{"formula": "monoclinic silicon diselenide", "sg": "P2_1/c, No. 14", "xc": "r2SCAN+rVV10", "ratio of bulk modulus to shear modulus": 1.87, "compressional wave velocity [km s⁻¹]": 2.77, "transverse wave speed cT [km s⁻¹]": 1.55, "average sound velocity [km s⁻¹]": 1.72, "Debye temperature θD [K]": 172, "κ_min [W m-1 K-1]": 0.37}
{"formula": "tetragonal LaYCu2O2Se2", "sg": "P4mm, No. 99", "xc": "r2SCAN meta-GGA", "ratio of bulk modulus to shear modulus": 2.65, "compressional wave velocity [km s⁻¹]": 4.44, "transverse wave speed cT [km s⁻¹]": 2.22, "average sound velocity [km s⁻¹]": 2.50, "Debye temperature θD [K]": 287, "κ_min [W m-1 K-1]": 0.74}
{"formula": "rhombohedral NiRh4Ga3", "sg": "R-3m, No. 166", "xc": "r2SCAN meta-GGA", "mean Bader atomic volume of nickel [Å³]": 10.5, "mean Bader atomic volume of rhodium [Å³]": 15.9, "mean Bader atomic volume of gallium [Å³]": 10.6}
{"formula": "orthorhombic rhodium germanide", "sg": "Pnma, No. 62", "xc": "r2SCAN meta-GGA", "average volume per atom [Å³ per atom]": 15.1, "lab value": "volume = 15.01 Å³/atom (diffraction)"}
{"formula": "triclinic TlCu2SnF8", "sg": "P-1, No. 2", "xc": "r2SCAN meta-GGA", "average volume per atom [Å³ per atom]": 15.2}
{"formula": "hexagonal Hf3Zr3NiBi2", "sg": "P-62m, No. 189", "xc": "r2SCAN meta-GGA", "unscreened Drude ħω_p [eV]": 3.09, "lowest unscreened intraband plasma energy over electric-field directions [eV]": 1.36, "lowest plasmon energy [eV]": 17.48, "solar energy absorption of an opaque layer [%]": 47, "daylight transmittance of a 10 nm film [%]": 25, "hyperbolic bandwidth [eV]": 0.21}
{"formula": "tetragonal Hf4RhAl", "sg": "I422, No. 97", "xc": "r2SCAN meta-GGA", "reflectance at 450 nm [%]": 50, "reflectance at 550 nm [%]": 55, "reflectance at 633 nm [%]": 60, "reflectance at 650 nm [%]": 62}
{"formula": "hexagonal Y2Rh9B6", "sg": "P6/mmm, No. 191", "xc": "r2SCAN meta-GGA", "Y 4d electron count per atom (filled states)": 1.7, "EF-referenced center of mass of the occupied Y 4d partial DOS [eV]": -3.02, "Rh 4d electron count per atom (filled states)": 8.2, "EF-referenced center of mass of the occupied Rh 4d partial DOS [eV]": -3.37, "B 2p electron count per atom (filled states)": 2.4, "EF-referenced center of mass of the occupied B 2p partial DOS [eV]": -4.60}
{"formula": "tetragonal Pd4PtAu4", "sg": "I4/mmm, No. 139", "xc": "r2SCAN meta-GGA", "shortest Pd–Au bond length [angstrom]": 2.81, "shortest Pd–Pt bond length [angstrom]": 2.81}
{"formula": "CCl2F2", "sg": "Fdd2", "xc": "r2SCAN+rVV10", "average volume per atom [Å³ per atom]": 18.8}
{"formula": "ZnTa2(P2O7)3", "sg": "P21/c", "xc": "r2SCAN meta-GGA", "ratio of bulk modulus to shear modulus": 0.85, "compressional wave velocity [km s⁻¹]": 5.07, "transverse wave speed cT [km s⁻¹]": 3.43, "average sound velocity [km s⁻¹]": 3.74, "Debye temperature θD [K]": 471, "κ_min [W m-1 K-1]": 1.2}
{"formula": "monoclinic NaAgCuBr5", "sg": "C2/c, No. 15", "xc": "r2SCAN+U+rVV10", "net magnetic moment μ [Bohr magnetons per atom]": 0.00}
{"formula": "orthorhombic V3Ru", "sg": "Immm, No. 71", "xc": "r2SCAN meta-GGA", "volume-normalised absorption cross-section of a small spherical particle in water over 400–700 nm [μm²/μm³]": 8.3, "volume-normalised absorption cross-section of a small spherical particle in water over 700–1350 nm [μm²/μm³]": 3.5}
{"formula": "orthorhombic LaAu10Bi", "sg": "Pmmm, No. 47", "xc": "r2SCAN meta-GGA", "resistivity × MFP, worst axis [×10⁻¹⁶ Ω m²]": 26.0}
{"formula": "orthorhombic La3PtGa10", "sg": "Pmmm, No. 47", "xc": "r2SCAN meta-GGA", "ε2^inter(0.5 eV)": 38, "ε2^inter(0.75 eV)": 37, "ε2^inter(1 eV)": 31, "ε2^inter(1.25 eV)": 33, "ε2^inter(1.5 eV)": 29, "ε2^inter(2 eV)": 22}
{"formula": "monoclinic C6H11N3", "sg": "C2/c, No. 15", "xc": "r2SCAN+rVV10", "enthalpy of formation [eV/atom]": -0.11}
{"formula": "tetragonal FeGe2O4", "sg": "P4_122, No. 91", "xc": "r2SCAN+U", "conduction-band effective mass [m0]": 0.79}
{"formula": "tetragonal Zr3Ni4Bi2Sb2", "sg": "I-42m, No. 121", "xc": "r2SCAN meta-GGA", "shortest Ni–Sb bond length [angstrom]": 2.59, "shortest Zr–Ni bond length [angstrom]": 2.59, "shortest Ni–Bi bond length [angstrom]": 2.71}
{"formula": "triclinic Yb(IO3)3·2H2O", "sg": "P-1, No. 2", "xc": "r2SCAN+rVV10", "energy above the convex hull [meV per atom]": 0.0, "E_coh per atom [eV/atom]": 3.53, "crystal density [g cm⁻³]": 5.30, "DFT+SOC formation energy [eV/atom]": -1.041}
{"formula": "monoclinic C3H9AlCl2OSi", "sg": "P2_1/c, No. 14", "xc": "r2SCAN+rVV10", "shortest H–C bond length [angstrom]": 1.09, "shortest Si–O bond length [angstrom]": 1.72, "shortest Al–O bond length [angstrom]": 1.80, "shortest Al–Cl bond length [angstrom]": 2.10}
{"formula": "orthorhombic CaGa4Al2", "sg": "Cmcm, No. 63", "xc": "r2SCAN meta-GGA", "magnitude of e²qQ/h at the Al site [MHz]": 9.46, "highest NQR transition frequency for Al [MHz]": 2.61}
{"formula": "Li4BeO3", "sg": "Cc", "xc": "r2SCAN meta-GGA", "average volume per atom [Å³ per atom]": 8.6}
{"formula": "trigonal C7H8MnO7", "sg": "P3_221, No. 154", "xc": "r2SCAN+rVV10", "average volume per atom [Å³ per atom]": 10.9}
{"formula": "monoclinic Y5O4F7", "sg": "C2, No. 5", "xc": "r2SCAN meta-GGA", "energy separation between the two highest valence bands [eV]": 0.08}